Computed values

We ran vdW-DF3-opt1 on AlB2N2P (space group I-4m2) (at 10 GPa) and found that its volume is 9 Å³ per atom. We ran PBEsol on TiTa2W3 (space group #164) and found that its elastic constant C33 is 346.0 GPa, its elastic constant C44 is 78.90 GPa, its Drude plasma energy (mean over directions) is 6.299 eV, its Drude plasma energy (in the basal plane) is 6.567 eV, its Drude plasma energy (along c) is 5.726 eV and its resistivity times mean free path, ρλ (mean over directions) is 6.404 10⁻¹⁶ Ω m². We ran PET-OMAD-S (machine-learned potential) on Rh (space group #166) and found that its shear modulus (Hill average) is 154.2 GPa, its Young's modulus (Hill average) is 392.5 GPa, its energy relative to the fcc structure is 18.02 meV/atom, its Poisson's ratio (Hill average) is 0.272, its longitudinal speed of sound in a polycrystal is 6.236 km/s and its transverse speed of sound in a polycrystal is 3.488 km/s. Measurements on Rh (Fm-3m) find a Poisson's ratio of 0.26 (polycrystal, 295 K), a longitudinal speed of sound of 6190 m/s and a transverse speed of sound of 3470 m/s, or 3.47 km/s. Measurements on Rh (fcc, Fm-3m) find a shear modulus of 147 GPa (298 K, annealed) and a Young's modulus of 386 GPa. When Mg3WAs3 (space group #63) is calculated with LDA, the energy of formation is -0.1 eV per atom. When ordered CaZn1.5Cd0.5Se2Te (space group #1) is calculated with PBEsol (remark: without LO-TO splitting), the top optical phonon is 234 cm⁻¹. When BeCdO2 (space group I-42d) (at 3 GPa) is calculated with PBEsol, the volume is 10 Å³ per atom. When Cs4AuI2Cl (space group #10) is calculated with r2SCAN (remark: doubtful), the mean electron mass is 0.67 electron masses. When MgZr2Rh (space group #99) is calculated with HSE06, the density of states within about 0.2 eV of the Fermi level is 0.378 states/eV per atom and the mean Fermi velocity is 4.918 10⁵ m/s. When Mg2Pb3S5 (space group #166) (-1% [1-100] uniaxial strain) is calculated with PBEsol, the energy relative to the unstrained cell is 0.490 meV/atom and the uniaxial stress, positive in tension is -0.702 GPa. We ran PBEsol on Ca2MgN2 (space group Cc) (remark: doubtful) and found that its mean electronic relative permittivity is 6.885 and its long-wavelength refractive index (mean over directions) is 2.624. When vacancy-ordered double perovskite Cs2ZrBr6 (lattice fixed to that of Rb2ZrBr6) is calculated with r2SCANh, the computed smallest direct gap is 3.820 eV. In the lab, Cs2ZrBr6 (Fm-3m) shows an optical gap of 3.76 eV (nanostructure, UV-visible absorption onset). We ran PBEsol on TiV2C2 (space group #71) and found that its lowest optical phonon at the zone centre (negative if imaginary) is 223.5 cm⁻¹, its electron-phonon coupling constant λ is 0.218 and its electrons' mean free path at 300 K is 10.12 nm. We ran PBEsol on Rh2CdHg3 (space group Cmmm) and found that its elastic Debye temperature is 221.2 K. We ran PET-OMAD-S (machine-learned potential) on Y2ZrScP2 (space group #71) (biaxially strained by +1.6% in the (001) plane, cell otherwise fixed) (remark: without LO-TO splitting) and found that its top optical phonon is 262 cm⁻¹. When ordered Mg0.25Cd0.75Se0.25Te0.75 (space group #25) (-2% [010] uniaxial strain) is calculated with r2SCAN, the energy relative to the unstrained cell is 1.749 meV/atom and the uniaxial stress, positive in tension is -0.854 GPa. We ran LDA (VWN) on Cl (space group #64) and found that its computed band gap is 2.5 eV. When ordered BeSiP0.5As1.5 (space group #5) is calculated with PBEsol (remark: doubtful), the static permittivity is 12. We ran SCAN on As4SeS3Br4 (space group #8) and found that its hole mass (harmonic mean over directions) is 1.757 m_e. We ran rVV10 on SiBiS3 (space group #162) and found that its bulk modulus is 30 GPa. We ran PET-MAD-S 1.6 (machine-learned potential) on SrO2 (space group #33) and found that its volume is 15 Å³ per atom. Measurements on SrO2 (I4/mmm) find a volume of 13.76 Å³/atom (diffraction). When KSnH (space group #40) (biaxially strained by -2% in the (001) plane) is calculated with PET-OMAD-S (machine-learned potential) (remark: without LO-TO splitting), the top optical phonon is 1452 cm⁻¹. When Y3Rh2In (space group P4/mmm) is calculated with PBEsol, the resistivity times mean free path, ρλ (along c) is 24.91 10⁻¹⁶ Ω m². We ran PBEsol on Cs2SnCl4I2 (space group #139) and found that its hole mass (harmonic mean over directions) is 1.057 m_e, its shear modulus (Hill average) is 5.04 GPa, its Young's modulus (Hill average) is 13.09 GPa, its elastic constant C11 is 20.03 GPa, its elastic constant C12 is 7.13 GPa and its elastic constant C13 is 8.65 GPa. When ordered Hf0.5Zr0.5RuSb (space group #115) is calculated with LAK, the density of states within about 0.2 eV of the Fermi level is 1.274 states/eV per atom. We ran PBEsol+DMFT on Ca2MgVO4 (space group #65) (remark: not the ground state) and found that its largest lasting moment of a d shell in the paramagnet is 2.944 μB and its largest instantaneous moment of a d shell is 3.007 μB. When TaRuNiCu (space group #119) is calculated with optB88-vdW, the volume is 14 Å³ per atom. When NaBiHf2O6 (space group #44) (-1% [001] uniaxial strain) is calculated with evGW0@PBEsol, the computed smallest direct gap is 4.596 eV. When Zr3S4Te2 (space group #156) is calculated with HSE12s, the density of states within about 0.2 eV of the Fermi level is 0.134 states/eV per atom. When LaAgZnGa2 (space group #22) is calculated with HSE06, the computed band gap is 0.0 eV. We ran r2SCAN on Ba2LaNbO6 (space group #87) (+1.6% [100] uniaxial strain) and found that its computed smallest direct gap is 3.669 eV. When YSc6AlN8 (space group #65) is calculated with BEEF-vdW (remark: doubtful: it includes the strain energy of another functional's geometry), the energy of formation is -1.7 eV per atom. When TaNiCu2 (space group #123) is calculated with PBEsol, the bulk modulus is 201 GPa.